Compound & Space group & Theory & Lattice constant b [Å] & Lattice constant c [Å] & measured \\
\hline
orthorhombic Cr7C3 & - & DFT (PBEsol) & 6.859 & 11.938 & a = 4.526, b = 7.01, c = 12.142 Å (diffraction, on the paper's own axes) \\
Sr2SnS3F2 & Pnma, No. 62 & DFT (PBEsol) & 18.805 & 5.887 & a = 5.936, b = 18.842, c = 5.949 Å (diffraction, on the paper's own axes) \\
stephanite (Ag5SbS4) & - & DFT (r2SCAN) & 12.395 & 8.790 & a = 7.873, b = 12.467, c = 8.583 Å (diffraction, on the paper's own axes) \\